TiAg2Al3 (space group Pm, monoclinic) was studied in optPBE-vdW, where its formation energy equals -0.15 eV per atom. CoW (space group Pm-3m, cubic) was studied in WC (remark: not the ground state), where its density of states within about 0.2 eV of the Fermi level equals 1.817 states/eV per atom, its spin polarisation near the Fermi level equals -38.33 % and its largest spin moment on one atom equals 1.345 μB. ZrS3 (space group P21/m, monoclinic) (ε_[010] = +1.5%, uniaxial) was studied in PET-OMat-S+D3(BJ) (machine-learned potential) (remark: without LO-TO splitting), where its highest zone-center phonon frequency equals 518 cm⁻¹. Measurements on unstrained ZrS3 (P21/m) find a highest zone-centre phonon of 530 cm⁻¹ (298 K, Ag mode, Raman). Within DFT-HSE06, Co2ZrGe2 (space group I4/mmm) (-1.6% biaxial strain in the (110) plane) is found to have a lowest optical phonon at the zone centre (negative if imaginary) of 149.6 cm⁻¹. Within DFT-PBEsol, Na4CaSb2 (space group R-3m, rhombohedral) is found to have a formation energy of -0.55 eV per atom. Within r²SCAN+D3(BJ), HfZr2S2Se4 (space group P3m1, trigonal) ((0001)-plane biaxial strain: +1.5%) is found to have an energy relative to the unstrained cell of 5.049 meV/atom and a mean in-plane stress, positive in tension of 2.147 GPa. NbW (space group Fd-3m, cubic) (ε_[001] = -2%, uniaxial) was studied in DFT-HSE06 (remark: without LO-TO splitting), where its highest zone-center phonon frequency equals 263 cm⁻¹. Within DFT-PBEsol, 2-MnP4 ((010)-plane biaxial strain: +1%) is found to have a lowest optical phonon at the zone centre (negative if imaginary) of 160.8 cm⁻¹. Mn4TlAl (space group Cmmm, orthorhombic) was studied in HSEsol (remark: without LO-TO splitting), where its highest zone-center phonon frequency equals 390 cm⁻¹. SnPtGe (space group F-43m, cubic) was studied in AM05, where its lowest optical phonon at the zone centre (negative if imaginary) equals 140.0 cm⁻¹. α-ZnP2 (ε_[001] = -0.75%, uniaxial) was studied in DFT-PBEsol, where its volume equals 19.3 Å³ per atom. Measurements on unstrained ZnP2 (P41212) find a volume of 19.99 Å³/atom (diffraction). Cu5Ga (space group Cmmm, orthorhombic) was studied in DFT-HSE06, where its lowest optical phonon at the zone centre (negative if imaginary) equals 128.6 cm⁻¹. Ir3Li (space group P4/mmm, tetragonal) (lattice fixed to that of Ir3Zn) was studied in v2-sregTM (remark: doubtful), where its density of states within about 0.2 eV of the Fermi level equals 0.702 states/eV per atom. CuGa3P2Te2 (space group P-4m2, tetragonal) was studied in DFT-PBEsol, where its lowest optical phonon at the zone centre (negative if imaginary) equals 45.75 cm⁻¹, its mean lattice thermal conductivity at 300 K equals 11.61 W/(m K), its lattice thermal conductivity across the c axis at 300 K equals 13.75 W/(m K), its lattice thermal conductivity along the c axis at 300 K equals 7.329 W/(m K) and its mean lattice thermal conductivity at 300 K with a single isotope of each element equals 12.02 W/(m K). Ta2RuAl3 (space group R-3m) was studied in rev-vdW-DF2, where its density of states within about 0.2 eV of the Fermi level equals 0.753 states/eV per atom. VAu4 (space group I4/mmm, tetragonal) ((001)-plane biaxial strain: -3%) was studied in optB88-vdW, where its density of states within about 0.2 eV of the Fermi level equals 0.601 states/eV per atom. Within DFT-PBEsol, TiMoGeC3 (space group P3m1, trigonal) ((0001)-plane biaxial strain: -0.8%) is found to have a density of states within about 0.4 eV of the Fermi level of 0.187 states/eV per atom, an energy relative to the unstrained cell of 1.795 meV/atom and a mean in-plane stress, positive in tension of -2.872 GPa. Within DFT-r2SCAN, Nb3CN2 (space group Amm2, orthorhombic) is found to have a density of states within about 0.2 eV of the Fermi level of 0.236 states/eV per atom. KCaSb (space group P63/mmc, hexagonal) (lattice fixed to that of KSrSb) was studied in PBE0-1/3, where its computed band gap equals 1.84 eV. Within SevenNet-l3i5 (machine-learned potential), ZnGeO3 (space group Amm2) (+3% uniaxial strain along [010]) is found to have a volume of 15.0 Å³ per atom. Within DFT-PBEsol, D022 MoNi3 is found to have an elastic constant C13 of 204.4 GPa, an elastic constant C33 of 364.7 GPa, an elastic constant C44 of 152.4 GPa, a Poisson's ratio (Hill average) of 0.318, a longitudinal speed of sound in a polycrystal of 6.397 km/s and a transverse speed of sound in a polycrystal of 3.305 km/s. Within rSCAN, CaCo2SiP (space group I4mm, tetragonal) is found to have a density of states within about 0.2 eV of the Fermi level of 0.568 states/eV per atom. Ta4Ru3Al (space group P4/mmm, tetragonal) was studied in SCAN+rVV10, where its formation energy equals -0.30 eV per atom. Within HISS, RhAg4 (space group I4/m) (+2.4% uniaxial strain along [001]) is found to have a density of states within about 0.2 eV of the Fermi level of 0.277 states/eV per atom, an energy relative to the unstrained cell of 1.862 meV/atom and a uniaxial stress, positive in tension of 1.426 GPa. CdHg4S4Se (space group R3m, rhombohedral) was studied in Stillinger-Weber (force field), where its lowest optical phonon at the zone centre (negative if imaginary) equals 32.07 cm⁻¹. Ba2ScAuO4 (space group P4/mmm, tetragonal) (lattice fixed to that of Ba2ScAgO4) was studied in DFT-PBEsol (remark: without LO-TO splitting), where its highest zone-center phonon frequency equals 670 cm⁻¹. V2TiSiC4 (space group P3m1, trigonal) (ε_[0001] = +2.25%, uniaxial) was studied in GFN1-xTB (tight binding), where its energy relative to the unstrained cell equals 2.371 meV/atom and its uniaxial stress, positive in tension equals 3.006 GPa. Within M08-SO, Cu2CdSiSe4 (space group Pmn21, orthorhombic) (ε_[010] = +2%, uniaxial) is found to have a computed smallest direct gap of 3.699 eV. Within DFT-PBEsol, NaLiSrBr4 (space group Cm, monoclinic) (at 3 GPa) is found to have a lowest optical phonon at the zone centre (negative if imaginary) of 41.48 cm⁻¹. Within DFT-PBEsol, SnGe6C (space group P3m1) (+0.75% uniaxial strain along [0001]) is found to have a density of states within about 0.2 eV of the Fermi level of 0.255 states/eV per atom, an energy relative to the unstrained cell of 0.601 meV/atom and a uniaxial stress, positive in tension of 1.122 GPa. Within DFT-PBEsol, RuRh2Pt (space group I-4m2, tetragonal) is found to have a bulk modulus of 309 GPa. Sb2N4SeS3 (space group Cm) was studied in r²SCAN+D3(BJ), where its mean distance from Se to its 3 nearest neighbours equals 2.745 Å and its mean distance from S to its 3 nearest neighbours equals 2.636 Å.